Calculated properties

At the HISS+SOC level, ZrGe2 (No. 11) shows a computed band gap of 0.00 eV. In the lab, ZrGe2 (oC12 (ZrSi2), Cmcm) shows a band gap of 0 eV (a metal, no gap).

According to r²SCAN, BaLa2SnO6 (R3) (-3% uniaxial strain along [0001]) has a lowest optical phonon at the zone centre (negative if imaginary) of 89.89 cm⁻¹, a mean electronic relative permittivity of 4.077, a long-wavelength refractive index (mean over directions) of 2.019 and a birefringence (extraordinary less ordinary index) of -0.080.

According to HSE, AuTlI2 (No. 12) (+0.5% uniaxial strain along [001]) has a computed smallest direct gap of 2.927 eV.

At the HSE level, WV4Zr (No. 216) (remark: without LO-TO splitting) shows a highest zone-center phonon frequency of 316 cm-1.

According to r²SCAN, AlCuV (No. 107) (on the lattice of TaCuAl) (remark: doubtful) has a resistivity from phonons at 300 K (in the basal plane) of 54.83 μΩ cm, a resistivity from phonons at 300 K (along c) of 169.3 μΩ cm, an electron-phonon coupling constant λ of 0.718 and an electrons' mean free path at 300 K of 3.207 nm.

According to r²SCAN, Ba3SrNb2O9 (P-3m1) (+1% uniaxial strain along [11-20]) has a volume of 15.7 Å³/atom. In experiments on unstrained Ba3SrNb2O9 (P63/mmc), the volume is 16.33 Å³/atom (diffraction).

According to DD-RSH-CAM, In2S2Te (I41md) has a computed band gap of 2.92 eV.

According to SCAN+rVV10, TaZr3C2N2 (No. 166) (+3% biaxial strain in the (0001) plane) has a density of states within about 0.2 eV of the Fermi level of 0.297 states/eV per atom, an energy relative to the unstrained cell of 33.39 meV/atom and a mean in-plane stress, positive in tension of 14.73 GPa.